[r²SCAN] LiIn₂SbTe₂ (#119), biaxially strained by +0.75% in the (110) plane: mean atomic volume = 34.2 Å^3/atom
[r2SCAN+SOC] RbKPb₂S₃ (#8): mean atomic volume = 32.8 Å^3/atom
[r²SCAN] BeCl₂ (beryllium dichloride) (#122): theoretical band gap = 7.12 eV
[GGA-PBEsol] Ni₂AuCd (#123), -1% [100] uniaxial strain: mean density of states in a window of roughly ±0.2 eV centred on EF = 1.036 states/eV per atom, average Fermi velocity = 2.784 10⁵ m/s, ΔE vs. the undeformed cell = 0.483 meV per atom, applied uniaxial stress (σ > 0 for tension) = -0.789 GPa
[r²SCAN] MgSnZn₂O₄ (#25): mean atomic volume = 13.3 Å^3/atom
[r2SCAN+rVV10] HfWSe₂Te₂ (#156): mean density of states in a window of roughly ±0.2 eV centred on EF = 0.246 states/eV per atom
[EAM (force field)] CoPdNi4 (P3m1), +2.4% uniaxial strain along [11-20]: lowest optical phonon frequency at Γ (imaginary shown as negative) = 56.34 cm^-1
[MVS] Tl₂ZrBr₆ (#12): electron effective mass = 1.69 m_e
[HSE] NiCu₂ (#139): lowest optical phonon frequency at Γ (imaginary shown as negative) = 153.5 cm^-1
[HSE] CdScS₂ (#166): theoretical band gap = 0.00 eV
[r²SCAN] Cs2Na2Mg4SbAs3 (I4mm): theoretical band gap = 1.33 eV
[PBEsol+SOC] RhNi₂Sn (#123): magnetization M = 0.12 Bohr magnetons per atom
[r2SCAN+D4] KBaBi (#216): highest zone-center phonon frequency of the computed cell = 111.5 cm^-1
[r2SCAN+SOC] CrB-type zirconium monosilicide, -1.2% [010] uniaxial strain: mean density of states in a window of roughly ±0.2 eV centred on EF = 0.267 states/eV per atom, ΔE vs. the undeformed cell = 2.543 meV per atom, applied uniaxial stress (σ > 0 for tension) = -3.898 GPa
[r²SCAN] CaLa₂Au (#166): mean atomic volume = 37.3 Å^3/atom
[PET-MAD-S 1.6 (machine-learned potential)] Cd2Pb2SeS3 (C2): ΔEf = -0.68 eV per atom
[r2SCAN-L] FeSi2 (Fm-3m): mean atomic volume = 12.8 Å^3/atom [observed: FeSi2 (P4/mmm): volume = 12.88 Å³/atom (diffraction)]
[optB88-vdW] Rb₂SeI₄ (#139): C13 = 5.60 GPa, C33 = 16.59 GPa, C44 = 5.89 GPa, VRH Poisson's ratio = 0.263, longitudinal wave velocity of the polycrystalline aggregate = 2.205 km s⁻¹, polycrystalline shear wave velocity = 1.251 km s⁻¹
[PET-MAD-S 1.6 (machine-learned potential)] CaYIr₂Ga (#44): shear modulus (VRH average) = 43.99 GPa, modulus of elasticity (Hill average) = 116.4 GPa, VRH Poisson's ratio = 0.323, longitudinal wave velocity of the polycrystalline aggregate = 4.186 km s⁻¹, polycrystalline shear wave velocity = 2.141 km s⁻¹, Debye temperature ΘD from the average sound velocity = 262.3 K
[vdW-DF3-opt1] Ba₂SrLa₃Ca₆ (#107): theoretical band gap = 0.00 eV
[MS0] Sc2AlHg (Fm-3m), on the lattice of Sc2AlIn: mean density of states in a window of roughly ±0.2 eV centred on EF = 0.694 states/eV per atom, average Fermi velocity = 3.542 10⁵ m/s
[DFT-LDA] SrCO₃ (strontium carbonate) (#160): ΔEf = -2.56 eV per atom [observed: SrCO3 (strontianite, Pnma): formation enthalpy = -1218.7 kJ/mol (298 K)]
[r²SCAN] LaAgCuIn₃ (#187): out-of-plane (c-axis) ρλ product = 20.00 10⁻¹⁶ Ω m²
[Stillinger-Weber (force field)] ordered ZnSe₀.₅Te₀.₅ (#115), +1.5% [001] uniaxial strain: mean atomic volume = 25.8 Å^3/atom